Computed values

PBEsol gives rhombohedral rubidium yttrium indium iodide (RbYIn$_2$I$_6$) (R3) a theoretical density of 4.257 g/cm³, a mean nearest-neighbour distance of 3.133 angstrom, a cell length a of 8.464 angstrom, a unit-cell parameter c of 21.98 angstrom and an I-site bond distance averaged over the first neighbor shell of 3.012 angstrom.

OFR2 gives tetragonal intermetallic PdAuSn$_4$ (P4/mmm) a density of states within about 0.2 eV of the Fermi energy of 0.379 states/eV per atom.

HISS predicts that tetragonal CMgSc$_2$Sn (P4/mmm) has a density of states within about 0.4 eV of the Fermi energy of 0.075 states/eV per atom.

OFR2 predicts that Zr5W (C2/m) has a density of states within about 0.2 eV of the Fermi energy of 1.315 states/eV per atom.

r2SCAN gives hexagonal titanium selenide (Ti$_2$Se) (P6$_3$/mmc) (remark: without LO-TO splitting) a highest phonon wavenumber at q = 0 (without LO–TO splitting) of 334 cm⁻¹.

HSEsol predicts that orthorhombic intermetallic CrReFeAl (Pmmm) has a computed energy gap of 0.00 eV.

PBEsol+D3(BJ) predicts that Li2AgSbS4 (I-42m) has a ΔE$_f$ of -0.67 eV per atom.

r²SCAN+D3(BJ)-ATM predicts that wurtzite CdS (P63mc) (+1% uniaxial strain along [0001]) (remark: without LO-TO splitting) has a highest phonon wavenumber at q = 0 (without LO–TO splitting) of 299 cm⁻¹. Experimentally, CdS (F-43m) has a highest zone-centre phonon of 246 cm⁻¹ (film, 4.1 nm, 100 K, in situ resonant Raman).

r2SCAN predicts that Au5Sn (R32) has a cell volume per atom of 18.4 Å³ per atom. As measured, it has a volume of 17.88 Å³/atom (diffraction).

PBEsol gives ScZn2In (P4/mmm) a density of states within about 0.2 eV of the Fermi energy of 0.608 states/eV per atom, a Fermi velocity averaged over the Fermi surface of 5.720 10⁵ m/s, a Hill-averaged shear modulus G$_H$ of 45.88 GPa, a modulus of elasticity (Hill average) of 115.9 GPa, an elastic modulus C$_{11}$ of 128.1 GPa and an elastic modulus C$_{12}$ of 58.19 GPa.

r²SCAN+SOC predicts that orthorhombic intermetallic Hf$_2$TiZr$_6$Ag$_3$ (Cmmm) (-1.5% (001) biaxial strain) has a density of states within about 0.4 eV of the Fermi energy of 0.827 states/eV per atom.

MACE-MPA-0 (machine-learned potential) predicts that tetragonal barium tantalum tin oxide (Ba$_2$TaSnO$_6$) (P4/mmm) (uniaxial [110] strain of -0.75%) has a cell volume per atom of 15.0 Å³ per atom.

LDA gives hexagonal intermetallic SrZn$_5$ (P6/mmm) a density of states within about 0.4 eV of the Fermi energy of 0.387 states/eV per atom.

r2SCAN gives rhombohedral Al$_4$As$_3$GaN$_2$ (R3m) (+1.5% biaxial (0001) strain at constant perpendicular cell length) a mean nearest-neighbour distance of 2.166 angstrom, a d$_{min}$(N–first shell) of 1.873 angstrom and a maximum first-shell bond length around nitrogen of 2.194 angstrom.

PET-OMat-S (machine-learned potential) predicts that GaAl3As2Sb2 (P3m1) (+2.25% shear strain between [0001] and [11-20]) has an E$_{strained}$ − E$_{unstrained}$ of 1.110 meV/atom and a shear stress σ$_s$ of 0.589 GPa.

MACE-MPA-0 (machine-learned potential) predicts that tetragonal CHf$_3$N$_2$V (I4mm) has a cell volume per atom of 12.6 Å³ per atom.

BEEF-vdW predicts that orthorhombic yttrium zinc nickel germanide (YZnNiGe$_2$) (F222) has a cell volume per atom of 17.3 Å³ per atom.

PET-OMAD-S (machine-learned potential) predicts that cubic niobium telluride (Nb$_3$Te) (Pm$\bar{3}$n) has a cell volume per atom of 17.9 Å³ per atom.

LDA gives RbNCO (R3m) a ΔE$_f$ of -1.09 eV per atom.

SevenNet-0 (machine-learned potential) gives cubic intermetallic VPd$_3$ (Pm$\bar{3}$m) (remark: not the ground state) a Hill-averaged shear modulus G$_H$ of 56.99 GPa, a modulus of elasticity (Hill average) of 152.7 GPa, an elastic modulus C$_{11}$ of 202.6 GPa, an elastic modulus C$_{12}$ of 137.4 GPa, an elastic modulus C$_{44}$ of 82.83 GPa and a Hill-averaged Poisson ratio of 0.340. In experiments on VPd3 (I4/mmm), the shear modulus is 75.5 GPa (ultrasonic sound velocities at 10 MHz).

r²SCAN+SOC gives tetragonal CsNa$_2$S$_4$Sb (I$\bar{4}$2m) a cell volume per atom of 30.1 Å³ per atom.

HSE06 gives rhombohedral ordered In$_{0.6}$Al$_{0.4}$As (R3m) a computed energy gap of 1.01 eV.

r2SCAN predicts that rhombohedral chromium trichloride (R$\bar{3}$c) has a minimum optical phonon frequency ω$_{min}$ at the Γ point (imaginary modes negative) of 121.8 cm⁻¹.

optB88-vdW gives SrAuGe3 (I4mm) a minimum optical phonon frequency ω$_{min}$ at the Γ point (imaginary modes negative) of 59.81 cm⁻¹.